First-principles data

crystal & symmetry & system & functional & calculated electronic band gap [eV] & experimental value \\
\hline
PtHfBa$_{2}$O$_{6}$ & Fm$\bar{3}$m & - & DD-r2SCANH+SOC & 3.77 & - \\
β-SeO$_{2}$ & - & +1.6% (001) biaxial strain, out-of-plane dimension fixed & evGW@r2SCAN & 6.24 & - \\
V$_{2}$CGe & R3m & - & MS-B86bl & 0.00 & V2CGe (MAX phase, P63/mmc): band gap 0 eV (a metal, no gap) \\
2H-MoTe2 & P63/mmc & +2% uniaxial strain along [11-20] & PBEsol+DMFT & 0.68 & unstrained MoTe2 (2H (alpha), P63/mmc): band gap 0.96 eV (77 K, scanning tunneling spectroscopy) \\